monoclinic ScBN$_{2}$ (C2/m, monoclinic) by PET-OMat-S (machine-learned potential) => volume per atom 9.4 Å³/atom
cubic KHgF$_{3}$ (Pm-3m, cubic) by TPSS => volume per atom 19.3 Å³/atom; vs experiment: KHgF3 (Cmmm): volume 17.15 Å³/atom (diffraction)
monoclinic ZnBe$_{2}$S$_{3}$ (Cc, monoclinic) by MS-PBEl => volume per atom 16.2 Å³/atom
trigonal KNaPH (P3m1, trigonal) by DFT-r2SCAN => volume per atom 23.0 Å³/atom